{"compound": "C₄H₁₀BN₃", "space_group": "No. 14", "method": "r2SCAN+rVV10", "mean atomic volume [Å³/atom]": 8.4, "observed": "volume 9.30 Å³/atom (203 K, diffraction)"}
{"compound": "Zn₃GaAl", "space_group": "No. 186", "method": "DFT-r2SCAN", "450 nm reflectance [%]": 90, "550 nm reflectance [%]": 90, "633 nm reflectance [%]": 91, "650 nm reflectance [%]": 91}
{"compound": "NaYSn2Cl8", "space_group": "P2/m", "system": "119Sn Mössbauer spectrum", "method": "r2SCAN+rVV10", "isomer shift (IS) at the Sn site relative to CaSnO₃ or SnO₂ [mm/s]": 4.33, "electric quadrupole splitting at the tin nucleus [mm/s]": 0.34, "electric field gradient V_zz at Sn [×10²¹ V/m²]": -3.90, "EFG asymmetry (Sn)": 0.50}
{"compound": "IrPdZn₆", "space_group": "No. 25", "method": "DFT-r2SCAN", "per-atom electron population of the occupied Ir(5d) states": 8.6, "Ir 5d-band center vs. E_F (occupied states) [eV]": -2.72, "per-atom electron population of the occupied Pd(4d) states": 9.6, "Pd 4d-band center vs. E_F (occupied states) [eV]": -3.57, "per-atom electron population of the occupied Zn(3d) states": 10, "Zn 3d-band center vs. E_F (occupied states) [eV]": -7.69}
{"compound": "NaPb₂LaSe₄", "space_group": "No. 10", "method": "r2SCAN shifted to the HSE06 gap+SOC", "calculated onset–gap separation (E_onset − E_gap) [eV]": 0.25, "E_onset (direct absorption, α = 10/μm) [eV]": 2.48, "direct optical absorption coefficient α at λ = 589 nm [per μm]": 4.0, "ideal solar cell efficiency for a 0.5 μm thick absorber with direct absorption only [%]": 24.3}
{"compound": "CaCoIn₆", "space_group": "No. 123", "method": "DFT-r2SCAN", "per-atom electron population of the occupied Co(3d) states": 8.0, "Co 3d-band center vs. E_F (occupied states) [eV]": -1.28, "per-atom electron population of the occupied In(5s) states": 1.1, "In 5s-band center vs. E_F (occupied states) [eV]": -5.67, "per-atom electron population of the occupied In(5p) states": 2.2, "In 5p-band center vs. E_F (occupied states) [eV]": -3.12}
{"compound": "Sr₅InGa₄", "space_group": "No. 123", "method": "DFT-r2SCAN", "mean Bader charge on strontium atoms [e]": 1.28, "mean Bader charge on indium atoms [e]": -1.22, "mean Bader charge on gallium atoms [e]": -1.29}
{"compound": "Na₂Sc₂PaSe₆", "space_group": "No. 12", "method": "r2SCAN+rVV10", "mean Na Bader volume [Å3]": 9.5, "mean Sc Bader volume [Å3]": 10.9, "mean Pa Bader volume [Å3]": 20.9, "mean Se Bader volume [Å3]": 36.8}